CsAgC2 (P42/mmc): theory against experiment

Highest zone-center phonon (calculated without LO-TO splitting). Calculations give 1983 cm⁻¹ with DFT (PBEsol) and 2017 cm⁻¹ with r2SCAN meta-GGA. Experiment gives 1965 cm⁻¹ (powder, Raman).

Lattice constant a. Calculations give 5.294 Å with HSE06 hybrid DFT, 5.276 Å with r2SCAN meta-GGA and 5.235 Å with DFT (PBEsol). In the lab it is 5.247 Å.

Lattice constant c. Calculations give 8.697 Å with r2SCAN meta-GGA, 8.965 Å with HSE06 hybrid DFT and 8.501 Å with DFT (PBEsol). Experiment gives 8.528 Å.